AlMgSbTe (Pca2₁, no. 29) | r2SCAN+rVV10 | E_f: -0.58 eV per atom
CuLaSb₂ (I4/mmm, no. 139) | r²SCAN | E_f: -0.82 eV per atom
KLi₂SbTe₄ (I4̄2m, no. 121) | r2SCAN+rVV10 | E_f: -0.68 eV per atom
K2ZnZrSe3S (Cm) | r²SCAN | E_f: -1.42 eV per atom
BaMg16Zn15Te32 (F222) | HSEsol | E_f: -0.81 eV per atom
Re2Pt4N (P63/mmc) | r²SCAN | E_f: 0.03 eV per atom
Cr2Te4O11 (P21/c) | r²SCAN | E_f: -1.47 eV per atom
CN₂Zn (R3̄m, no. 166) | HSE06 | E_f: -0.01 eV per atom
In₃Rh₂ (I4/mmm, no. 139) | r2SCAN+rVV10 | E_f: -0.35 eV per atom
Mg24Pt16Zn9 (R3m) | PBEsol | E_f: -0.60 eV per atom
KGaSiSe4 (I222) | r2SCAN+rVV10 | E_f: -0.89 eV per atom
Ti3TaNbC4N (Cm) | r²SCAN | E_f: -1.06 eV per atom
Ni3Pt7B (P3m1) | r²SCAN | E_f: -0.12 eV per atom
KY2PaO6 (P-3m1) | r2SCAN+rVV10 | E_f: -3.60 eV per atom
BIr₂Os₃ (P6̄m2, no. 187) | r²SCAN | E_f: -0.06 eV per atom
ordered Hf₀.₅Ti₀.₅O₂ (P1̄, no. 2) | r²SCAN | E_f: -3.55 eV per atom; vs observed: HfTiO4 (orthorhombic alpha-PbO2 type, disordered, Pbcn): formation enthalpy = -2034 kJ/mol (powder, 298 K, oxide-melt solution calorimetry with tabulated oxide enthalpies)
BeI₄Pd (Ibam, no. 72) | r²SCAN | E_f: -0.46 eV per atom
Mg6ThO8 (P4/nmm) | r2SCAN+U | E_f: -3.21 eV per atom
GaPdTb (Pnma, no. 62) | r²SCAN | E_f: -0.95 eV per atom
pyrochlore O₇Pb₂Re₂ | r²SCAN | E_f: -1.49 eV per atom
Al₃GeMgN₅ (Cmc2₁, no. 36) | HSEsol | E_f: -1.22 eV per atom
HgLi₂S₆SnZn₂ (P4̄, no. 81) | r²SCAN | E_f: -0.88 eV per atom
Mg₂₀O₄₀PdZr₉ (C2/m, no. 12) | r²SCAN | E_f: -3.08 eV per atom
N₁₆O₉WZr₁₅ (R3, no. 146) | r²SCAN | E_f: -2.33 eV per atom
BMoRe₂ (Cmcm, no. 63) | PBEsol | E_f: -0.28 eV per atom
Si₆TaW₂ (C222, no. 21) | r2SCAN+rVV10 | E_f: -0.33 eV per atom
As₂Cd₂Sr (P6₃/mmc, no. 194) | r2SCAN+rVV10 | E_f: -0.74 eV per atom
CuIr₂Rh₂ (R3̄m, no. 166) | r²SCAN | E_f: 0.03 eV per atom
As₃BiO₆ (Pc, no. 7) | r²SCAN | E_f: -1.30 eV per atom
Li₆N₅ScZr₂ (Cm, no. 8) | r2SCANh | E_f: -1.17 eV per atom
Co₂MnZn (Fm3̄m, no. 225) | r²SCAN | E_f: 0.01 eV per atom
MgTe₄Y₂ (R3̄m, no. 166) | r2SCAN+rVV10 | E_f: -1.43 eV per atom